According to SevenNet-l3i5 (machine-learned potential), Co2 Mg1 Nd1 P2 (P-3m1, #164) has a bulk modulus of 118 GPa. According to DFT (r2SCAN), Cd4HgSeTe4 (I-4) has a lowest optical phonon at the zone centre (negative if imaginary) of 32.09 cm⁻¹. According to DFT (r2SCAN), SrO (P63/mmc) (on the lattice of BaO) has a mean distance to the nearest neighbour of 2.742 Å and a mean distance from the Sr site to its 6 nearest neighbours of 2.742 Å. According to hybrid DFT (HSE06), Ca1 In1 S1 Se1 (R3m, #160) has an elastic constant C13 of 36.49 GPa, an elastic constant C33 of 100.4 GPa, an elastic constant C44 of 33.40 GPa, a Poisson's ratio (Hill average) of 0.299, a longitudinal speed of sound in a polycrystal of 4.333 km/s and a transverse speed of sound in a polycrystal of 2.319 km/s. At the OFR2 level, P1 Rh1 Se1 (P2_13, #198) shows a volume of 16.3 Å³/atom. At the MS-PBEl level, Al2 As7 Ga2 In3 (R3m, #160) shows a hole mass (harmonic mean over directions) of 0.091 m_e. According to MACE-MPA-0 (machine-learned potential), C2 Ga1 In1 Nb4 (P-6m2, #187) has a volume of 15.5 Å³/atom. According to WC, Si1 Ta2 (I4/mcm, #140) ((110) plane strained biaxially by +2.4%) has a density of states within about 0.2 eV of the Fermi level of 0.571 states/eV per atom. At the HSE06+D3(BJ) level, CdI2-type HfSe2 (uniaxially strained by -1.6% along [11-20]) shows a calculated smallest direct gap of 1.903 eV, an energy relative to the unstrained cell of 2.553 meV/atom and a uniaxial stress, positive in tension of -2.141 GPa. Experimentally, unstrained HfSe2 (1T, P-3m1) has a smallest direct gap of 2.02 eV (reflectivity). According to DFT (r2SCAN), BaMg2N2 (P-3m1) (at 9 GPa) has a change in volume of -7.820 %. According to hybrid DFT (HSE06), Ag3AuSe2 (R-3c) (on the lattice of Na3AuSe2) has a calculated smallest direct gap of 1.853 eV. Measurements on unstrained Ag3AuSe2 (I4132) find a band gap of 0.9 eV (powder, diffuse reflectance). According to hybrid DFT (HSE06), Cd1 La1 Mg4 (P4/mmm, #123) has a volume of 25.1 Å³/atom.